Simulation summary

[DFT-r2SCAN] iron aluminum silicide (Fe6AlSi) [P4/mmm], (001) surface plane, terminated by 2 Fe over FeAl: work function = 4.66 eV
[DFT-r2SCAN] Ir-Au-Zn compound IrAu4Zn5 [P4/mmm], (100) surface plane, terminated by 5 Zn over IrAu4: work function = 3.64 eV
[DFT-r2SCAN] Ni-Pt compound NiPt3 [Cmmm], (001) surface plane, terminated by half a plane of NiPt over 2 Pt: work function = 5.12 eV
[DFT-r2SCAN] gadolinium zinc oxide (Gd3ZnO) [Pm-3m], (111) surface plane, terminated by O over Gd3Zn: work function = 3.49 eV
[DFT-r2SCAN] (0001) ε-NiIn surface [P6/mmm], terminated by 2 In over Ni3In: work function = 4.51 eV
[DFT-r2SCAN] (101) LaMn2Si2B surface [P4/mmm], terminated by MnB over Si: work function = 4.64 eV
[DFT-r2SCAN] Ba-Ir-Pt-Zn compound Ba2IrPtZn6 [Fm-3m], (111) surface plane, terminated by Pt over BaZn3: work function = 3.35 eV
[DFT-r2SCAN] titanium tantalum nitride (TiTaN2) [P4/mmm], (001) surface plane, terminated by TiN over TaN: work function = 2.86 eV
[DFT-r2SCAN] (101) ordered Mg0.5Zn0.5SiP2 surface [I-4], terminated by half a plane of P over Zn: work function = 4.92 eV
[DFT-r2SCAN] Hf2Zr2C3 [C2/m], (100) surface, ending in C over HfZr: work function = 5.45 eV
[r2SCAN+rVV10] EuAuSb [P63/mmc], (10-12) surface, ending in AuSb over 2 Eu: work function = 3.85 eV
[DFT-r2SCAN] Nb2GaC (niobium gallium carbide) [R3m], (0001) surface plane, terminated by Nb over C: work function = 4.70 eV
[DFT-r2SCAN] Al4C2SeS [I-4], (101) surface, ending in half a plane of Se over Al: work function = 5.12 eV
[DFT-r2SCAN] strontium silver silicide (SrAg2Si2) [I4/mmm], (101) surface plane, terminated by Sr over Ag: work function = 1.83 eV
[DFT-r2SCAN] (100) Cr3GeN surface [P-42_1m], terminated by Cr over CrGeN: work function = 3.57 eV
[DFT-r2SCAN] Ta8CN7 [Fm-3m], (111) surface, ending in 3 N (out of 4 N) over 4 Ta: work function = 5.31 eV
[DFT-r2SCAN] (111) rocksalt scandium monophosphide surface, terminated by half a plane of Sc over P: work function = 2.24 eV
[DFT-r2SCAN] lanthanum nickel boride (LaNi4B) [P6/mmm], (0001) surface plane, terminated by 3 Ni over LaB2: work function = 4.88 eV
[DFT-r2SCAN] Hf-Ni-Zn compound HfNiZn5 [P4/mmm], (100) surface plane, terminated by 3 Zn over HfNiZn2: work function = 3.93 eV
[DFT-r2SCAN] calcium aluminum silicide (Ca2Al3Si4) [Cmc2_1], (001) surface plane, terminated by half a plane of Ca over 2 Si: work function = 3.44 eV
[DFT-r2SCAN] A15 V3Si [Pm-3n], (111) surface, ending in half a plane of V over Si: work function = 3.95 eV [experiment: V3Si (A15 (beta-tungsten structure), Pm-3n): work function = 4.4 eV ((001) face, previous measurement quoted)]
[DFT-r2SCAN] V-Mn-Ni-Pt compound VMnNiPt [Pmmm], (001) surface plane, terminated by NiPt over VMn: work function = 4.66 eV
[DFT-r2SCAN] gadolinium gold antimonide (Gd5Au2Sb) [I4/mcm], (110) surface plane, terminated by half a plane of Gd over Gd2Sb2: work function = 3.06 eV
[DFT-r2SCAN] LaB2C2 [P4/mbm], (100) surface, ending in La over B: work function = 2.13 eV
[DFT-r2SCAN] Sr3Ca3Au4 [Amm2], (011) surface, ending in half a plane of Ca over Au and Sr: work function = 2.72 eV
[DFT-r2SCAN] CaPtGa [Pnma], (101) surface, ending in Ca2Pt over Ga: work function = 2.81 eV
[DFT-r2SCAN] Mg-Ru compound Mg3Ru2 [P4_132], (111) surface plane, terminated by 3 Mg over 3 Mg and 3 Mg: work function = 3.46 eV
[r2SCAN+rVV10] potassium uranium selenide (KU2Se6) [Immm], (011) surface plane, terminated by Se over U: work function = 5.57 eV
[DFT-r2SCAN] YNiGaGe2 [Cmmm], (001) surface, ending in YGe over NiGaGe: work function = 3.75 eV
[DFT-r2SCAN] WRu3 [P-6m2], (0001) surface, ending in Ru over Ru and W: work function = 4.77 eV
[DFT-r2SCAN] manganese iron gold nitride (MnFe2AuN) [P4/mmm], (101) surface plane, terminated by half a plane of MnFe over FeAuN: work function = 3.64 eV
[DFT-r2SCAN] barium cobalt gold nitride (Ba2CoAuN) [P4/mmm], (001) surface plane, terminated by Ba2N over CoAu: work function = 2.39 eV